- low-cristobalite gallium phosphate: r2SCAN meta-GGA calculated minimum direct energy gap 5.36 eV [measured: GaPO4 (P3121): band gap = 7.1 eV]
- LiZnP [P-4m2]: r2SCAN meta-GGA calculated minimum direct energy gap 0.51 eV
- BaGe7P12 [R-3]: HSE06 hybrid DFT calculated minimum direct energy gap 1.74 eV
- PbSeO3 [P21/m]: HSE06 hybrid DFT calculated minimum direct energy gap 4.06 eV, calculated band gap including spin-orbit coupling 3.76 eV, density ρ 6.76 g/cm³, formation energy with respect to competing phases 12 meV per atom [measured: band gap = 3.17 eV, density = 7 g/cm³ (monoclinic, 298 K)]
- KBiF4 [P4/mmm]: r2SCAN meta-GGA calculated minimum direct energy gap 5.53 eV
- lanthanum formate (La(HCO2)3) [R3m]: HSE06 hybrid DFT calculated minimum direct energy gap 6.14 eV
- CsHg2I5 [I4/mcm]: HSE06 hybrid DFT calculated minimum direct energy gap 2.36 eV
- gold(I) iodide (AuI) [Cmme]: HSE06 hybrid DFT calculated minimum direct energy gap 2.73 eV
- Li3BiBr6 [R3]: HSE06 hybrid DFT calculated minimum direct energy gap 4.30 eV
- CaMgSn2O6 [R3]: HSE06 hybrid DFT calculated minimum direct energy gap 4.71 eV
- beta-zinc pyrophosphate [C2/m]: HSE06 hybrid DFT calculated minimum direct energy gap 6.46 eV, density ρ 4.23 g/cm³, formation energy with respect to competing phases 28 meV per atom [measured: Zn2P2O7 (α, C2/c): density = 4.1 g/cm³ (directly measured density)]
- KZn4Sb3O12 [R3]: r2SCAN meta-GGA calculated minimum direct energy gap 2.67 eV
- KBaTeBr [R3m]: HSE06 hybrid DFT calculated minimum direct energy gap 2.50 eV
- Ba2CuBi [Fm-3m]: HSE06 hybrid DFT calculated minimum direct energy gap 0.94 eV, density ρ 6.20 g/cm³, formation energy with respect to competing phases 111 meV per atom
- MgAlS4 [P-1]: r2SCAN meta-GGA calculated minimum direct energy gap 1.56 eV
- ordered As2Te1.5S1.5 [P2_1]: r2SCAN meta-GGA calculated minimum direct energy gap 1.70 eV